DFT results

| compound | symmetry | case | lab value | method | remark | result |
|---|---|---|---|---|---|---|
| tetragonal Au$_{2}$Nb$_{3}$ | I4/mmm, No. 139 | - | - | DFT-PBEsol | - | ρ$_{ph}$(300 K) in the ab plane 22.78 micro-ohm cm; ρ$_{c}$ (phonon-limited, 300 K) 33.42 micro-ohm cm; total EPC strength λ 0.468; mean free path of electrons at room temperature 5.671 nm |
| rhombohedral ordered Hf$_{0.25}$Ti$_{0.75}$S$_{2}$ | R-3m, No. 166 | - | - | PET-OMAD-S (machine-learned potential) | - | Voigt–Reuss–Hill shear modulus 29.76 GPa; Young's modulus E in the Hill approximation 74.11 GPa; largest normal-mode wavenumber at the simulation cell's Brillouin-zone center 363.1 cm^-1; polycrystalline Poisson's ratio ν (Hill average) 0.245; v$_{L}$ (polycrystal) 4.618 km s⁻¹; polycrystalline transverse sound velocity 2.683 km s⁻¹ |
| cubic Al$_{2}$NTi$_{6}$ | Fm-3m, No. 225 | - | - | MS-PBEl | - | N(E) within ~0.2 eV of E$_{F}$ 1.254 states/eV per atom |
| trigonal Al$_{2}$C$_{4}$TiV$_{5}$ | P3m1, No. 156 | - | - | DFT-HSE06 | - | N(E) within ~0.4 eV of E$_{F}$ 0.312 states/eV per atom |
| rhombohedral Al4C3 | R-3m | +5.4% shear strain between [0001] and [11-20] | unstrained Al4C3 (hexagonal, R-3m): refractive index 2.7 (at 589 nm) | r²SCAN+D3(BJ)-ATM | - | ε$_{∞}$ (isotropic average) 7.293; orientationally averaged refractive index in the long-wavelength limit 2.701 |
| tetragonal magnesium sulfide | P4$_{2}$/mnm, No. 136 | - | MgS (Fm-3m): volume 17.61 Å³/atom (diffraction) | DFT-r2SCAN | - | average volume per atom 23.5 Å3/atom |
| cubic AgCaMgY | F-43m, No. 216 | - | - | optB88-vdW | - | N(E) within ~0.2 eV of E$_{F}$ 0.722 states/eV per atom; average Fermi velocity 3.984 10⁵ m/s |
| Cd2HfO4 | C2/m | +1.5% biaxial strain in the (001) plane | - | PET-MAD-S 1.6 (machine-learned potential) | - | E$_{strained}$ − E$_{unstrained}$ 2.596 meV per atom; ⟨σ$_{∥}$⟩ (tension positive) 2.034 GPa |
| orthorhombic ordered Ga$_{1.5}$Al$_{1.5}$P$_{2}$Bi | Pmm2, No. 25 | - | - | vdW-DF-C09 | doubtful: it includes the strain energy of another functional's geometry | enthalpy of formation -0.23 eV atom⁻¹ |
| orthorhombic Al$_{3}$As$_{5}$B$_{2}$ | Imm2, No. 44 | - | - | DFT-PBEsol | - | harmonic average of the effective mass of holes over crystal directions 0.211 m0; Voigt–Reuss–Hill shear modulus 56.08 GPa; Young's modulus E in the Hill approximation 139.3 GPa; polycrystalline Poisson's ratio ν (Hill average) 0.242; empirical Vickers hardness estimate 8.469 GPa |
| tetragonal ordered AlAs$_{0.8}$Sb$_{0.2}$ | I-4m2, No. 119 | - | - | PET-MAD-S 1.6 (machine-learned potential) | - | elastic modulus C$_{44}$ 48.97 GPa; polycrystalline Poisson's ratio ν (Hill average) 0.258; empirical Vickers hardness estimate 5.597 GPa; v$_{L}$ (polycrystal) 5.450 km s⁻¹; polycrystalline transverse sound velocity 3.113 km s⁻¹; θ$_{D}$ from elastic constants 356.3 K |
| monoclinic AuNaSe$_{2}$Sn | P2/c, No. 13 | - | - | DFT-r2SCAN | without LO-TO splitting | maximum zone-center phonon frequency (no LO-TO splitting) 240 cm^-1 |